Calculated properties

NaCaAt3 in P6_3/mmc (at 3 GPa) was studied in GAM (remark: without LO-TO splitting), where its highest zone-center phonon frequency equals 250 cm⁻¹.
Ba2MgInZn2Ga4 in C222 was studied in r²SCAN, where its longest distance from Ba to its first shell of neighbours equals 3.643 Å.
V5Ni in P2/m (+0.5% biaxial strain in the (001) plane) was studied in optB86b-vdW, where its calculated band gap equals 0.00 eV.
Ga3AlP3Sb in Amm2 was studied in r²SCAN+D3(BJ), where its calculated smallest direct gap equals 0.515 eV.
Within HSE06, zinc-blende CdSe in F-43m (+3% uniaxial strain along [110], other dimensions held) is found to have a mean distance to the nearest neighbour of 2.680 Å, a shortest distance from Cd to its first shell of neighbours of 2.680 Å and a longest distance from Cd to its first shell of neighbours of 2.695 Å.
VIrO4 in Cmmm was studied in r²SCAN, where its volume equals 10.2 Å³ per atom.
LaYP2 in P4/mmm was studied in vdW-DF-C09 (remark: doubtful: it includes the strain energy of another functional's geometry), where its energy of mixing from LaP and YP in the Fm-3m structure equals 52.22 meV/atom.
Hf2Nb2CN3 in Pmmm was studied in PBEsol, where its lowest optical phonon at the zone centre (negative if imaginary) equals 112.6 cm⁻¹, its electron-phonon coupling constant λ equals 0.911 and its electrons' mean free path at 300 K equals 3.589 nm.
Rb3La3S3Te2Se in Cm was studied in r²SCAN, where its calculated smallest direct gap equals 2.565 eV.
Within PBEsol, Ba2Al3NiGe4 in C222 is found to have a formation energy of -0.43 eV per atom.
Within GAM, In5NP2As2 in R3m is found to have a lowest optical phonon at the zone centre (negative if imaginary) of 36.34 cm⁻¹.
Within HSE06, Zn2Hg2SeTe3 in P3m1 is found to have a formation energy of -0.44 eV per atom.
Cs2Ag2Cd2Te3Se in C2 was studied in LDA (remark: doubtful: it includes the strain energy of another functional's geometry), where its formation energy equals -0.56 eV per atom.
HfGe2 in Fddd was studied in PBEsol (remark: without LO-TO splitting), where its highest zone-center phonon frequency equals 245 cm⁻¹.
Cs2PdTe2 in Immm was studied in PET-OMAD-S (machine-learned potential), where its lowest optical phonon at the zone centre (negative if imaginary) equals 42.32 cm⁻¹.
Ba2Sr2ZnAu in P-4m2 was studied in AM05, where its density of states within about 0.4 eV of the Fermi level equals 1.179 states/eV per atom.
Within PBEsol on HSE06 bands + SOC, InGa2P2As in I-4m2 (at 3 GPa) is found to have an electron mobility at 300 K (mean over directions) of 2410 cm²/(V s), an electron mobility at 300 K (in the basal plane) of 2586 cm²/(V s), an electron mobility at 300 K (along c) of 2058 cm²/(V s), a hole mobility at 300 K (mean over directions) of 401.6 cm²/(V s), a hole mobility at 300 K (in the basal plane) of 441.3 cm²/(V s) and a hole mobility at 300 K (along c) of 322.1 cm²/(V s).
Within r²SCAN+D3(BJ)-ATM, TiVSn2O8 in Immm is found to have a largest spin moment on one atom of 0.874 μB.
TaRuNiCu in Pmmm (-1.6% biaxial strain in the (001) plane) was studied in HISS, where its volume equals 12.8 Å³ per atom.
Within optB88-vdW, S (sulphur) in Cmcm is found to have a lowest optical phonon at the zone centre (negative if imaginary) of 64.06 cm⁻¹.
Al3BAs4 in Amm2 was studied in SevenNet-0 (machine-learned potential), where its highest zone-centre vibration of the computed cell equals 520.0 cm⁻¹.
Mg2HfGe3O10 in Cm was studied in r²SCAN, where its formation energy equals -2.40 eV per atom.
RbNaMg2Sb2 in P4mm was studied in PET-OMat-S (machine-learned potential), where its elastic constant C44 equals 7.19 GPa, its Poisson's ratio (Hill average) equals 0.239, its longitudinal speed of sound in a polycrystal equals 2.889 km/s, its transverse speed of sound in a polycrystal equals 1.691 km/s and its elastic Debye temperature equals 173.8 K.
Experiment gives CuGaI4 (I-4) at ambient pressure a volume of 35.91 Å³/atom (diffraction). CuGaI4 in I-4 (at 1 GPa) was studied in PBEsol, where its volume equals 32.7 Å³ per atom.